First-principles data

MgZnSi2P4 in I-4 by BSE on r2SCAN → X-ray linear dichroism (XLD) at the phosphorus K edge 0.08 Mb, BSE core-exciton binding energy of the first P K-edge peak -0.5 eV
RbBiS₂ in R3̄m, no. 166 by r2SCAN+rVV10 → κph,a (300 K, r2SCAN BTE) 1.81 W m-1 K-1, r2SCAN lattice thermal conductivity κL in the b direction at 300 K from the phonon Boltzmann equation 1.81 W m-1 K-1, lattice contribution to the c-axis thermal conductivity at 300 K from Boltzmann transport theory at the r2SCAN level 1.38 W m-1 K-1, r2SCAN BTE mean free path Λ50 at 50% thermal conductivity accumulation at 300 K 9.8 nm, isotopically pure average lattice thermal conductivity at 300 K (r2SCAN, BTE) 1.67 W m-1 K-1, proportion of heat-carrying phonon scattering due to four-phonon interactions in an r2SCAN BTE calculation at 300 K 16.1 %
SrCuSF in P4/nmm by rev-vdW-DF2 → average volume per atom 17 Å3/atom; vs expt.: volume = 16.94 Å³/atom (diffraction)
Ti₃Mn₂Hg in P4/mmm, no. 123 by r2SCAN → volumetric mass density 7.83 g/cm³, decomposition energy (negative if stable) -2 meV atom⁻¹, energy of cohesion 3.62 eV atom⁻¹, total DOS at the Fermi energy 0.78 per eV per atom
MnZnSb in P2₁/m, no. 11 by r2SCAN → magnetic moment per atom 0.0 μB per atom
Zr₅Ge₄(101) in P4₁2₁2, no. 92 by r2SCAN → work function φ 4.4 eV
ordered Hf₀.₈Zr₀.₂N in R3̄m, no. 166 by r2SCAN → lowest principal value of ρe-ph at 300 K from the r2SCAN functional 17.78 uOhm cm, r2SCAN electrical resistivity anisotropy ratio (max/min) 1.06, Ziman resistivity ρe-ph at T = 77 K (r²SCAN) 2.39 uOhm cm, r2SCAN phonon-limited TCR at 300 K 0.406 % per K, r2SCAN Drude scattering time τ at 300 K 4.0 fs, ħω_p (r²SCAN) 8.17 eV
La₂Ni₄ZnSi₃ in P4̄m2, no. 115 by r2SCAN → average volume per atom 16 Å3/atom
Ag₂HgGeO₄ in Fmm2, no. 42 by r2SCAN (remark: only rough, in a semimetal) → intermediate-to-maximum principal plasma frequency ratio 0.65
gamma-Ca₂SiO₄ by DD-RSH-CAM → calculated VBM–CBM gap 8.2 eV
Sc3N2 in R-3m by r2SCAN → magnetic moment per atom 0.0 μB per atom
KPt₂Se₃ in R3̄m, no. 166 by r2SCAN+rVV10 → magnetic moment per atom 0.0 μB per atom
RbCdGeAs2 in P-1 by HSE06 → calculated direct gap Eg^dir 1.44 eV
HgCd₂S₃ in Cmc2₁, no. 36 by r2SCAN → E_f -0.6 eV atom⁻¹
Ca₃Sn₂O₇ in Cmc2₁, no. 36 by Boltzmann equation in r2SCAN → Wigner coherence term as a fraction of the total lattice thermal conductivity at 300 K (r2SCAN, Boltzmann transport) 13.46 %, κL,max/κL,min at 300 K (r2SCAN, BTE) 1.29, κ_lat along the lowest-conductivity axis (T = 300 K, r²SCAN) 4.12 W m-1 K-1, mean relative spectral width of the phonon modes at 300 K from Boltzmann transport theory at the r²SCAN level 1.99 %, direction-averaged lattice contribution to the thermal conductivity at 300 K from Boltzmann transport theory at the r2SCAN level 4.76 W m-1 K-1
IrSb in P63/mmc, (11-20) surface by PBEsol → E_surf 1.3 J m-2
CuAsO4 in C2/c by r2SCAN+U → average volume per atom 13 Å3/atom
ZnGeAsP in I2₁2₁2₁, no. 24 by AMSET without the carriers' screening of phonons (r2SCAN's bands fitted to HSE06's, with spin-orbit coupling) → p-type carrier mobility at 600 K computed with AMSET 151 cm²/(V s), Seebeck coefficient calculated with AMSET at 600 K and a hole concentration of 10¹⁹ cm⁻³ 378 μV/K, hole mobility μh at 600 K along the second-highest-mobility axis (AMSET) 145 cm²/(V s), polar optical phonon scattering rate of holes in the pure crystal at 600 K 22.5 per ps, fraction of hole scattering due to polar phonons in the pure crystal at 600 K 85 %, AMSET peak σS² along the most favorable axis divided by σS² along the least favorable axis at equal p-type doping and 600 K 1.0
RbAgHfTe₃(102̄) in P2₁/m, no. 11 by r2SCAN → E_surf 0.3 J m-2
Ag₂HgGeTe₄ in I4̄, no. 82 by Boltzmann equation in r2SCAN (remark: without scattering by electrons) → κL,max/κL,min at 300 K (r2SCAN, BTE) 1.18, lattice thermal conductivity along the least conductive direction at 300 K (BTE, r2SCAN) 0.51 W m-1 K-1, lattice thermal conductivity (κxx + κyy + κzz)/3 at 300 K in r2SCAN 0.573 W m-1 K-1
Ti₄TaN₄ in I4/m, no. 87 by r2SCAN+DMFT at 600 K with no U on the anions → DMFT optical conductivity integrated up to 0.5 eV, normalized to the band-structure value 98 %, T_vis of a 10 nm film from DMFT 24 %, DMFT-calculated solar-weighted absorptance of the optically smooth metal 38 %, DMFT-calculated linear absorption coefficient for 633 nm light 81.5 per μm, DMFT-calculated reflectivity R at λ = 633 nm 65 %, PM-phase bandgap Eg in the DMFT calculation of optical spectra 0.0 eV
Ba₂NiRuO₆ in Fm3̄m, no. 225 by r2SCAN → compression modulus 145 GPa
Y₂NiGe in P2₁/m, no. 11 by r2SCAN → E_f -0.7 eV atom⁻¹
corundum-type Mg₄Nb₂O₉ by TASK → TASK-calculated energy separation between the lowest direct gap and the fundamental gap 0.00 eV
PbBi₆O₁₂(213̄1) in R3̄, no. 148 by r2SCAN → E_surf 0.2 J m-2
La₃MoO₆ in R3̄, no. 148 by HSE06, on the structure from r2SCAN+U, of the electrons alone, at long wavelengths → birefringence magnitude 0.040, real part of the refractive index 2.040
Rh₃Cu₂Sb in P6̄2m, no. 189 by r2SCAN → magnetic moment per atom 0.0 μB per atom
MnNiSi in Pnma by r2SCAN → compression modulus 157 GPa
Ba₄Zr₃O₁₀ in I4/mmm, no. 139 by Boltzmann equation in r2SCAN → Wigner coherence term as a fraction of the total lattice thermal conductivity at 300 K (r2SCAN, Boltzmann transport) 17.81 %, κL,max/κL,min (r2SCAN, 300 K) 1.71, κ_lat along the lowest-conductivity axis (T = 300 K, r²SCAN) 2.09 W m-1 K-1, average frequency-normalised phonon broadening at 300 K at the r2SCAN level 4.7 %, direction-averaged lattice contribution to the thermal conductivity at 300 K from Boltzmann transport theory at the r2SCAN level 3.08 W m-1 K-1
BiTeSe in C2/m, no. 12 by r2SCAN+rVV10 → compression modulus 30 GPa
Nb₅CuSn₃ in P6₃/mcm, no. 193 by r2SCAN → compression modulus 165 GPa
Mn₆Co₅Ge(132) in Cmmm, no. 65 by r2SCAN → E_surf 2.1 J m-2